Simulation summary

Calculations on LiGaO2 (Pna21) with r2SCAN meta-GGA yield a formation energy of -2.25 eV per atom.
Calculations on IrCoNiSi₆ (I4mm, no. 107) with SevenNet-l3i5 (machine-learned potential) yield a formation energy of -0.48 eV per atom.
Calculations on InGaPAs (R3m, no. 160) with PW91 yield a formation energy of -0.27 eV per atom.
Calculations on Cs₂AgInCl₆ double perovskite (Fm3̄m, no. 225) with PET-OMAD-S (machine-learned potential) yield a formation energy of -1.44 eV per atom.
With RPBE+D3, we obtain for InAlS2O (C2) (remark: doubtful: it includes the strain energy of another functional's geometry) a formation energy of -1.19 eV per atom.
With DFT (PBEsol), we obtain for Pd2AgSn2 (P3m1) a formation energy of -0.40 eV per atom.
Calculations on MgCdS2 (R-3m) with r2SCAN meta-GGA yield a formation energy of -1.18 eV per atom.
With DFT (PBEsol), we obtain for SnSiGe₂ (I4̄2d, no. 122) (remark: doubtful: it includes the strain energy of another functional's geometry) a formation energy of 0.04 eV per atom.
With revPBE, we obtain for TiSi (Cmmm, no. 65) (remark: doubtful: it includes the strain energy of another functional's geometry) a formation energy of -0.50 eV per atom. Measurements on TiSi (Pnma) find a formation enthalpy of -143 kJ/mol (mass spectrometry).
With r²SCAN+rVV10, we obtain for 2H-WSSe (remark: doubtful: it includes the strain energy of another functional's geometry) a formation energy of -0.77 eV per atom.
With DFT (PBE), we obtain for WMoN₂ (P3m1, no. 156) (remark: doubtful: it includes the strain energy of another functional's geometry) a formation energy of -0.30 eV per atom.
Calculations on Rh₃Ir (Pmm2, no. 25) with RPBE (remark: doubtful: it includes the strain energy of another functional's geometry) yield a formation energy of 0.05 eV per atom.
Calculations on SbAsTa₂O₈ (P1, no. 1) with MACE-MPA-0 (machine-learned potential) yield a formation energy of -2.31 eV per atom.
Calculations on In8SeS7 (Cm) with DFT (PBEsol) yield a formation energy of -0.54 eV per atom.
Calculations on PbMnCl₂I₂ (P2/m, no. 10) with PBE+D3(BJ) yield a formation energy of -1.00 eV per atom.
Calculations on a two-dimensional crystal of SnGeBi₄Se₈ (Cm, no. 8) (1 ML) with r²SCAN+D3(BJ) yield a formation energy of -0.34 eV per atom.
With DFT (PBEsol), we obtain for NiAs-type MgTe (P63/mmc) a formation energy of -0.84 eV per atom. In experiments on MgTe (phase not stated), the formation enthalpy is -50 kcal/mol (298 K).
With MS2, we obtain for Ti₂NbRu₃ (Cmmm, no. 65) (remark: doubtful: it includes the strain energy of another functional's geometry) a formation energy of -0.59 eV per atom.
Calculations on SnMoS4 (Cm) with PBE+D3(BJ) yield a formation energy of -0.47 eV per atom.
With MACE-MPA-0 (machine-learned potential), we obtain for PdNiGe (P4/nmm, no. 129) a formation energy of -0.46 eV per atom.
Calculations on Cu₃Ga (P6₃/mmc, no. 194) with PET-OMAD-S (machine-learned potential) yield a formation energy of -0.13 eV per atom.
With r2SCAN meta-GGA, we obtain for FeSbAs (Pmn2₁, no. 31) (remark: doubtful: it includes the strain energy of another functional's geometry) a formation energy of 0.02 eV per atom.
With r²SCAN+D3(BJ), we obtain for BiSbSeS₂ (R3m, no. 160) (remark: doubtful: it includes the strain energy of another functional's geometry) a formation energy of -0.38 eV per atom.
Calculations on Zr3TiO8 (I-42m) with r²SCAN+rVV10 yield a formation energy of -3.74 eV per atom.